Benchmark for Li2Sr2Al(PO4)3 (P21/c)

Volume. Calculations give 11.73 Å³/atom with r²SCAN. Measurements give 11.78 Å³/atom (293 K, diffraction).